First-principles data

Na2MgIBr3 (space group Immm, #71), at 1.5 GPa / SCAN0 / onset of strong absorption (10 per μm): 6.587 eV / reflectance at 589 nm: 6.980 % / refractive index at 589 nm: 1.718 / extinction coefficient at 589 nm: 0.000 / refractive index at 193 nm: 2.173 / extinction coefficient at 193 nm: 0.104
Bi2CN2O2 (space group P-3m1, #164) / mTASK / onset of strong absorption (10 per μm): 3.651 eV / reflectance at 589 nm: 16.38 % / refractive index at 589 nm: 2.359 / extinction coefficient at 589 nm: 0.000 / refractive index at 193 nm: 2.459 / extinction coefficient at 193 nm: 1.498
kesterite copper zinc germanium sulfide (space group I-4, #82), -3% uniaxial strain along [110], other dimensions held / PBEsol / onset of strong absorption (10 per μm): 1.568 eV / reflectance at 589 nm: 28.80 % / refractive index at 589 nm: 2.957 / extinction coefficient at 589 nm: 0.977 / refractive index at 193 nm: 2.608 / extinction coefficient at 193 nm: 2.047 [observed: unstrained Cu2ZnGeS4 (I-4): refractive index = 2.65 (at 886 nm, variable-angle spectroscopic ellipsometry)]
CH6N3O4Re (space group P-1, #2), at 6 GPa / r²SCAN+rVV10 / onset of strong absorption (10 per μm): 4.412 eV / reflectance at 589 nm: 12.39 % / refractive index at 589 nm: 2.086 / extinction coefficient at 589 nm: 0.000 / refractive index at 193 nm: 2.077 / extinction coefficient at 193 nm: 0.600